We ran PBEsol+U on tausonite (strontium titanate) and found that its G_H is 117.7 GPa, its Young's modulus E in the Hill approximation is 290.7 GPa, its single-crystal elastic constant C11 is 347.2 GPa, its single-crystal elastic constant C12 is 100.9 GPa and its single-crystal elastic constant C44 is 114.2 GPa. In experiments on it, the shear modulus is 116.8 GPa, the Young's modulus is 285 GPa, the C11 is 318.1 GPa (single crystal, 293 K, ultrasonic), the C12 is 100.64 GPa (cubic, single crystal, 298 K) and the C44 is 124 GPa (single crystal).